Nb2O3 (C2/c); r2SCAN (remark: metallic, and in good metals electrons carry most of the heat); electronic thermal conductivity by Wiedemann Franz at 300 K: 11 W/(m K); bulk over shear modulus: 2.05; longitudinal sound speed: 7.47 km/s; transverse sound speed: 4.06 km/s; mean sound speed: 4.53 km/s; Debye temperature: 601 K; minimum lattice thermal conductivity: 1.7 W/(m K)
RhIrCuSi (F-43m); r2SCAN (remark: metallic, and in good metals electrons carry most of the heat); electronic thermal conductivity by Wiedemann Franz at 300 K (PBEsol): 130 W/(m K); bulk over shear modulus: 2.86; longitudinal sound speed: 5.55 km/s; transverse sound speed: 2.71 km/s; mean sound speed: 3.05 km/s; Debye temperature: 390 K; minimum lattice thermal conductivity: 1.1 W/(m K)
Hf4ZnN2 (Cmcm); r2SCAN (remark: metallic, and in good metals electrons carry most of the heat); electronic thermal conductivity by Wiedemann Franz at 300 K: 27 W/(m K); bulk over shear modulus: 1.60; longitudinal sound speed: 5.23 km/s; transverse sound speed: 3.06 km/s; mean sound speed: 3.39 km/s; Debye temperature: 410 K; minimum lattice thermal conductivity: 1.0 W/(m K)
WPd4 (I4/m); r2SCAN (remark: metallic, and in good metals electrons carry most of the heat); electronic thermal conductivity by Wiedemann Franz at 300 K: 28 W/(m K); bulk over shear modulus: 2.70; longitudinal sound speed: 5.02 km/s; transverse sound speed: 2.50 km/s; mean sound speed: 2.81 km/s; Debye temperature: 340 K; minimum lattice thermal conductivity: 0.93 W/(m K)
Ti4InSiC2 (P-6m2); r2SCAN (remark: metallic, and in good metals electrons carry most of the heat); electronic thermal conductivity by Wiedemann Franz at 300 K: 33 W/(m K); bulk over shear modulus: 1.33; longitudinal sound speed: 7.58 km/s; transverse sound speed: 4.64 km/s; mean sound speed: 5.12 km/s; Debye temperature: 634 K; minimum lattice thermal conductivity: 1.6 W/(m K)
C14 Laves phase YbMg2; r2SCAN (remark: metallic, and in good metals electrons carry most of the heat); electronic thermal conductivity by Wiedemann Franz at 300 K: 57 W/(m K); bulk over shear modulus: 1.47; longitudinal sound speed: 3.78 km/s; transverse sound speed: 2.26 km/s; mean sound speed: 2.50 km/s; Debye temperature: 249 K; minimum lattice thermal conductivity: 0.52 W/(m K)
Ti3Al (Pmmn); r2SCAN (remark: metallic, and in good metals electrons carry most of the heat); electronic thermal conductivity by Wiedemann Franz at 300 K: 9.6 W/(m K); bulk over shear modulus: 1.58; longitudinal sound speed: 6.87 km/s; transverse sound speed: 4.02 km/s; mean sound speed: 4.46 km/s; Debye temperature: 520 K; minimum lattice thermal conductivity: 1.3 W/(m K) [measured: Ti3Al (P63/mmc): Debye temperature = 495 K (polycrystal, calorimetric, specific heat)]
Sc3PtAl3Ge2 (P-62m); r2SCAN (remark: metallic, and in good metals electrons carry most of the heat); electronic thermal conductivity by Wiedemann Franz at 300 K: 12 W/(m K); bulk over shear modulus: 1.55; longitudinal sound speed: 6.00 km/s; transverse sound speed: 3.54 km/s; mean sound speed: 3.92 km/s; Debye temperature: 449 K; minimum lattice thermal conductivity: 1.1 W/(m K)
Sc2Ni3Si (P63/mmc); r2SCAN (remark: metallic, and in good metals electrons carry most of the heat); electronic thermal conductivity by Wiedemann Franz at 300 K: 30 W/(m K); bulk over shear modulus: 1.85; longitudinal sound speed: 6.70 km/s; transverse sound speed: 3.76 km/s; mean sound speed: 4.18 km/s; Debye temperature: 521 K; minimum lattice thermal conductivity: 1.4 W/(m K)
Sc3Zr2N4 (C2/m); r2SCAN (remark: metallic, and in good metals electrons carry most of the heat); electronic thermal conductivity by Wiedemann Franz at 300 K (PBEsol): 21 W/(m K); bulk over shear modulus: 1.46; longitudinal sound speed: 8.16 km/s; transverse sound speed: 4.88 km/s; mean sound speed: 5.40 km/s; Debye temperature: 683 K; minimum lattice thermal conductivity: 1.8 W/(m K)
L12 MnPd3 (Pm-3m); r2SCAN (remark: metallic, and in good metals electrons carry most of the heat); electronic thermal conductivity by Wiedemann Franz at 300 K (PBEsol): 43 W/(m K); bulk over shear modulus: 2.87; longitudinal sound speed: 4.76 km/s; transverse sound speed: 2.32 km/s; mean sound speed: 2.61 km/s; Debye temperature: 316 K; minimum lattice thermal conductivity: 0.87 W/(m K)
Sr2Pd2Zn15 (R-3m); r2SCAN (remark: metallic, and in good metals electrons carry most of the heat); electronic thermal conductivity by Wiedemann Franz at 300 K: 29 W/(m K); bulk over shear modulus: 1.97; longitudinal sound speed: 4.25 km/s; transverse sound speed: 2.34 km/s; mean sound speed: 2.60 km/s; Debye temperature: 305 K; minimum lattice thermal conductivity: 0.77 W/(m K)
Y2Au2In (P4/mbm); r2SCAN (remark: metallic, and in good metals electrons carry most of the heat); electronic thermal conductivity by Wiedemann Franz at 300 K: 17 W/(m K); bulk over shear modulus: 2.51; longitudinal sound speed: 3.75 km/s; transverse sound speed: 1.91 km/s; mean sound speed: 2.14 km/s; Debye temperature: 223 K; minimum lattice thermal conductivity: 0.51 W/(m K)
MgRhIr2 (Imm2); r2SCAN (remark: metallic, and in good metals electrons carry most of the heat); electronic thermal conductivity by Wiedemann Franz at 300 K: 66 W/(m K); bulk over shear modulus: 2.07; longitudinal sound speed: 5.26 km/s; transverse sound speed: 2.85 km/s; mean sound speed: 3.18 km/s; Debye temperature: 390 K; minimum lattice thermal conductivity: 1.0 W/(m K)
Mg3Ir2Ag (P4/mmm); r2SCAN (remark: metallic, and in good metals electrons carry most of the heat); electronic thermal conductivity by Wiedemann Franz at 300 K: 120 W/(m K); bulk over shear modulus: 1.90; longitudinal sound speed: 4.46 km/s; transverse sound speed: 2.48 km/s; mean sound speed: 2.76 km/s; Debye temperature: 328 K; minimum lattice thermal conductivity: 0.84 W/(m K)
Pt2Mo-type MoNi2 (Immm); r2SCAN (remark: metallic, and in good metals electrons carry most of the heat); electronic thermal conductivity by Wiedemann Franz at 300 K: 45 W/(m K); bulk over shear modulus: 2.49; longitudinal sound speed: 6.33 km/s; transverse sound speed: 3.24 km/s; mean sound speed: 3.63 km/s; Debye temperature: 471 K; minimum lattice thermal conductivity: 1.4 W/(m K)
Sr2Cu3AlGe4 (P-4m2); r2SCAN (remark: metallic, and in good metals electrons carry most of the heat); electronic thermal conductivity by Wiedemann Franz at 300 K: 35 W/(m K); bulk over shear modulus: 1.81; longitudinal sound speed: 4.75 km/s; transverse sound speed: 2.68 km/s; mean sound speed: 2.98 km/s; Debye temperature: 333 K; minimum lattice thermal conductivity: 0.79 W/(m K)
La3Rh2In3 (C2/m); r2SCAN (remark: metallic, and in good metals electrons carry most of the heat); electronic thermal conductivity by Wiedemann Franz at 300 K: 11 W/(m K); bulk over shear modulus: 2.05; longitudinal sound speed: 3.74 km/s; transverse sound speed: 2.03 km/s; mean sound speed: 2.27 km/s; Debye temperature: 228 K; minimum lattice thermal conductivity: 0.49 W/(m K)
rock salt neodymium monoselenide; r2SCAN+rVV10 (remark: metallic, and in good metals electrons carry most of the heat); electronic thermal conductivity by Wiedemann Franz at 300 K (r2SCAN): 24 W/(m K); bulk over shear modulus: 2.49; longitudinal sound speed: 4.24 km/s; transverse sound speed: 2.17 km/s; mean sound speed: 2.43 km/s; Debye temperature: 243 K; minimum lattice thermal conductivity: 0.54 W/(m K)
CaYTeSe (R3m); r2SCAN+rVV10 (remark: metallic, and in good metals electrons carry most of the heat); electronic thermal conductivity by Wiedemann Franz at 300 K (r2SCAN): 17 W/(m K); bulk over shear modulus: 1.61; longitudinal sound speed: 4.64 km/s; transverse sound speed: 2.70 km/s; mean sound speed: 3.00 km/s; Debye temperature: 297 K; minimum lattice thermal conductivity: 0.62 W/(m K)
LaMg2Ag4 (I4/mmm); r2SCAN (remark: metallic, and in good metals electrons carry most of the heat); electronic thermal conductivity by Wiedemann Franz at 300 K: 37 W/(m K); bulk over shear modulus: 2.70; longitudinal sound speed: 3.85 km/s; transverse sound speed: 1.92 km/s; mean sound speed: 2.15 km/s; Debye temperature: 233 K; minimum lattice thermal conductivity: 0.56 W/(m K)
HoRuSi (Pnma); r2SCAN (remark: metallic, and in good metals electrons carry most of the heat); electronic thermal conductivity by Wiedemann Franz at 300 K: 10 W/(m K); bulk over shear modulus: 2.49; longitudinal sound speed: 4.88 km/s; transverse sound speed: 2.49 km/s; mean sound speed: 2.79 km/s; Debye temperature: 320 K; minimum lattice thermal conductivity: 0.81 W/(m K)
SrPdSb (P-6m2); r2SCAN+rVV10 (remark: metallic, and in good metals electrons carry most of the heat); electronic thermal conductivity by Wiedemann Franz at 300 K (r2SCAN): 35 W/(m K); bulk over shear modulus: 2.41; longitudinal sound speed: 3.81 km/s; transverse sound speed: 1.97 km/s; mean sound speed: 2.20 km/s; Debye temperature: 219 K; minimum lattice thermal conductivity: 0.48 W/(m K)
CrPdPt2 (P4/mmm); r2SCAN (remark: metallic, and in good metals electrons carry most of the heat); electronic thermal conductivity by Wiedemann Franz at 300 K (PBEsol): 43 W/(m K); bulk over shear modulus: 2.64; longitudinal sound speed: 4.53 km/s; transverse sound speed: 2.27 km/s; mean sound speed: 2.55 km/s; Debye temperature: 309 K; minimum lattice thermal conductivity: 0.84 W/(m K)